{"formula": "ilmenite-type MgSnO3", "sg": "R-3", "case": "(11-20) surface, 10.6 Å film", "experimental value": "MgSnO3 (phase not stated): optical gap 3.38 eV (film, direct allowed, spray-deposited from 1:1 Mg:Sn solution, annealed at 500 C, Tauc plot)", "xc": "LDA", "theoretical VBM–CBM gap [eV]": 1.31}
{"formula": "Al5Cu3", "sg": "Pmm2", "case": "neutral vacancy on the aluminum sublattice (VAl) (site 2 of 4), 32-atom cell, Cu-rich", "xc": "SevenNet-0 (machine-learned potential)", "defect formation energy [eV]": -0.21}
{"formula": "chalcopyrite silver gallium disulfide", "experimental value": "volume 21.15 Å³/atom (diffraction)", "xc": "PBEsol", "volume per atom [Å³ per atom]": 21.0}
{"formula": "TiGeSi", "sg": "Fdd2", "xc": "PW91", "remark": "doubtful: it includes the strain energy of another functional's geometry", "formation energy [eV per atom]": -0.44}
{"formula": "In2CS", "sg": "R3m", "case": "(11-20) surface, 5.8 Å film", "xc": "PET-OMat-S (machine-learned potential)", "surface energy [J/m2]": 0.76}
{"formula": "fcc elemental ruthenium(001) surface", "case": "9.4 Å film", "xc": "PBEsol", "electronic density of states near the Fermi level (within about 0.2 eV) [states/eV per atom]": 1.498}
{"formula": "Ti2PbBaO6", "sg": "I4mm", "case": "neutral lithium interstitial defect (Li(i)), 30-atom cell, from the pure elements", "xc": "rev-vdW-DF2", "remark": "doubtful: it includes the strain energy of another functional's geometry", "defect formation energy [eV]": 0.12}
{"formula": "ordered Mg0.5Zn0.5O", "sg": "R-3m", "case": "neutral zinc-on-magnesium antisite defect (ZnMg), 28-atom cell", "xc": "r2SCAN", "average outward displacement of the defect's nearest neighbors [Å]": 0.028, "maximum host-atom displacement [Å]": 0.028}
{"formula": "Sn2LaNaO6", "sg": "I-42m", "xc": "PBEsol", "remark": "doubtful", "hole eff. mass (directional harmonic avg.) [mₑ]": 1.530}
{"formula": "rocksalt scandium monophosphide", "case": "neutral oxygen interstitial defect (O(i)), 32-atom cell, P-rich", "xc": "PBEsol", "defect formation energy [eV]": -1.52}
{"formula": "Sc3Y2N5", "sg": "C2/m", "xc": "HSE06", "theoretical largest gap near EF [eV]": 1.015, "theoretical energy gap between occupied and unoccupied states [eV]": 1.015}
{"formula": "Ge", "sg": "P43212", "case": "In substituting for Ge (site 1 of 2), 1 in 24", "xc": "PBE", "lattice parameter a [Å]": 6.114, "c lattice constant [Å]": 6.956, "average of the 4 shortest interatomic distances from the doping site [Å]": 2.694, "lattice volume change on a per-atom basis [%]": 1.006}
{"formula": "Au2K2GeSe4", "sg": "Fddd", "xc": "PBE", "formation energy [eV per atom]": -0.64}
{"formula": "In5P2As3", "sg": "Cm", "case": "neutral In vacancy (site 5 of 5), 30-atom cell, from the pure elements", "xc": "LDA", "remark": "doubtful: it includes the strain energy of another functional's geometry", "defect formation energy [eV]": 4.25}
{"formula": "AgLi2Ge(110) surface", "sg": "Fm-3m", "case": "8.7 Å film", "xc": "rev-vdW-DF2", "electronic density of states near the Fermi level (within about 0.2 eV) [states/eV per atom]": 0.381}
{"formula": "β-anhydrous magnesium chloride", "sg": "P-3m1", "case": "atomically thin sheet, 2 layers", "xc": "rVV10", "CBM depth below vacuum [eV]": 2.51}
{"formula": "NbMoSe4", "sg": "P-6m2", "case": "Sb substituting for Se (next to 3 Nb), 1 in 16", "xc": "PBE+D3(BJ)", "ΔE_sub [eV]": 1.64}
{"formula": "zinc silicon nitride", "sg": "P3m1", "case": "gallium replacing zinc (GaZn), 1 in 9", "xc": "PBE", "lattice parameter a [Å]": 3.089, "c lattice constant [Å]": 5.244, "average of the 4 shortest interatomic distances from the doping site [Å]": 1.945, "lattice volume change on a per-atom basis [%]": 0.583}
{"formula": "W3ReS6Se2", "sg": "P3m1", "xc": "LAK", "remark": "doubtful: it includes the strain energy of another functional's geometry", "formation energy [eV per atom]": -0.61}
{"formula": "SnGeSe4", "case": "sheet", "xc": "PBE", "lattice parameter a [Å]": 3.749, "unit cell dimension b [Å]": 6.501, "thickness between the outermost atoms [Å]": 3.139}
{"formula": "TiSiO4", "sg": "Cmmm", "xc": "LDA", "bulk modulus B [GPa]": 275}
{"formula": "MnHfBe24", "sg": "C2/m", "case": "neutral vacancy on the beryllium sublattice (VBe) (site 3 of 10), 26-atom cell", "xc": "PBE", "average outward displacement of the defect's nearest neighbors [Å]": 0.026, "maximum host-atom displacement [Å]": 0.125}
{"formula": "ordered FeS0.5Se0.5", "sg": "P4mm", "xc": "rSCAN", "electronic density of states near the Fermi level (within about 0.2 eV) [states/eV per atom]": 0.578, "average Fermi velocity [10⁵ m/s]": 2.884}
{"formula": "zincblende Sn0.5Ge0.5(110) surface", "case": "6.6 Å film, hydrogen-capped", "xc": "AM05", "theoretical Eg^dir [eV]": 1.047}